Computed values

Task: estimate the AM05 result for the (100) surface of CsVAs2Te7 in C2 (5.3 Å film) (remark: doubtful: it includes the strain energy of another functional's geometry).
Answer: surface energy 0.17 J m-2

Task: estimate the PBE+D3(BJ) result for a neutral S vacancy (site 1 of 6) in MoZrS3Te in P3m1 (36-atom cell).
Answer: mean radial displacement of the defect's first coordination shell (positive outward) 0.368 Å and greatest distance moved by any host atom 1.475 Å

Q: What does DFT-r2SCAN give for a neutral Sn vacancy (site 2 of 2) in Sn2SiGe3 in P3m1 (24-atom cell)?
A: The D(E) averaged from about 0.4 eV below to about 0.4 eV above E_F is 0.243 states/eV per atom.

Task: estimate the AM05 result for a substitutional Ag impurity in gold (Au) in Cmcm (under +0.8% of biaxial strain in the (11-20) plane, 12.5% Ag) (remark: doubtful).
Answer: D(E) averaged from about 0.4 eV below to about 0.4 eV above E_F 0.279 states/eV per atom

As measured, the (10-10) surface of ZnO (P63mc) has an electron affinity of 4.6 eV (single crystal, (10-10) face, sputtered and annealed, extrapolated to time zero after annealing, ARUPS).
Q: What does HSE06@PBE give for wurtzite zinc monoxide(10-10) surface in P6_3mc (11.2 Å film)?
A: The E_vac − E_CBM is 4.77 eV.

Experiment gives undoped GeO2 (rutile, P42/mnm) a band gap of 4.68 eV (10 K, optical absorption).
Q: What does DFT-PBEsol give for a P dopant on an O site in rutile germanium(IV) oxide (1 in 16)?
A: The calculated widest band gap in the vicinity of the Fermi level is 0.445 eV and the calculated gap between the highest occupied and lowest unoccupied levels is 0.000 eV.

Q: What does DFT-PBE give for the (11-20) surface of AgAlS2 in P3m1 (12.2 Å film)?
A: The E_vac − E_CBM is 4.35 eV.

Task: estimate the DFT-PBE result for a neutral Ru vacancy in Ru2HgSi in P4/mmm (32-atom cell).
Answer: D(E) averaged from about 0.4 eV below to about 0.4 eV above E_F 0.839 states/eV per atom

Q: What does DFT-PBE give for theta-aluminum(III) oxide(100) surface (11.6 Å film)?
A: The average distance from each atom to its closest neighbor is 1.798 Å, the slab thickness between the outermost nuclei is 9.694 Å and the minimum atomic pair distance r_min is 1.760 Å.

Task: estimate the DFT-PBEsol result for Ti2ZrN3(10-10) surface in P-3m1 (8.0 Å film).
Answer: surface energy 2.92 J m-2

Task: estimate the DFT-PBEsol result for neutral interstitial Ga in Ga3AsSb2 in P3m1 (24-atom cell).
Answer: D(E) averaged from about 0.4 eV below to about 0.4 eV above E_F 0.117 states/eV per atom

Task: estimate the DFT-PBE result for the (111) surface of HfRh3 in Pm-3m (9.1 Å film).
Answer: average distance from each atom to its closest neighbor 2.703 Å, slab thickness between the outermost nuclei 6.726 Å and minimum atomic pair distance r_min 2.697 Å

Q: What does GLLB-SC give for a nanosheet of BiSbI6 in R3 (2 layers)?
A: The calculated VBM–CBM gap is 3.52 eV.

Q: What does DFT-PBEsol give for Ga5PAs2Sb2(11-20) surface in R3m (4.1 Å film)?
A: The surface energy is 0.48 J m-2.

Q: What does HSE06@PBE give for the (11-20) surface of Cd2ZnSTe2 in P3m1 (6.5 Å film)?
A: The valence band maximum below the vacuum level is 5.88 eV.

Task: estimate the DFT-PBEsol result for AlGa2PAs2 in I-4m2.
Answer: cell parameter a 3.954 Å, lattice constant c 16.78 Å, D_calc 4.395 g/cm^3, average distance from each atom to its closest neighbor 2.412 Å and minimum atomic pair distance r_min 2.380 Å

Task: estimate the MACE-MPA-0 (machine-learned potential) result for NiCoFe in P3m1.
Answer: mean atomic volume 11.3 Å3/atom

Task: estimate the DFT-PBE result for Ga3Al3As3Bi2Sb(010) surface in Cm (6.4 Å film).
Answer: E_vac − E_CBM 4.59 eV

Q: What does r2SCAN+D3(BJ) give for a neutral Ti-on-Hf antisite defect (site 1 of 4) in TiHf4S2Se8 in P3m1 (45-atom cell, from the pure elements)?
A: The E_f is 0.82 eV.

Task: estimate the PET-OMAD-S+D3(BJ) (machine-learned potential) result for Sn3Se5S in R3.
Answer: lowest optical phonon frequency at Γ (imaginary shown as negative) 65.38 cm-1

Q: What does DFT-PBE give for the (001) surface of β-FeB in Pnma (5.9 Å film)?
A: The D(E) averaged from about 0.2 eV below to about 0.2 eV above E_F is 0.605 states/eV per atom, the spin polarization near the Fermi level is -48.80 % and the largest on-site spin moment is 1.971 μ_B.

Q: What does DFT-PBE give for a neutral As-on-Ga antisite defect in GaInNAs in R3m (28-atom cell, from the pure elements)?
A: The E_f is 1.78 eV.

Task: estimate the DFT-HSE06 result for Zn5CdSe5Te in Cm.
Answer: calculated widest band gap in the vicinity of the Fermi level 1.902 eV and calculated gap between the highest occupied and lowest unoccupied levels 1.902 eV

Q: What does DFT-PBEsol give for a Nb dopant on a Zr site (8-fold site) in TiZr3O8 in I-42m (1 in 12)?
A: The net spin magnetisation per cell is 0.998 μ_B.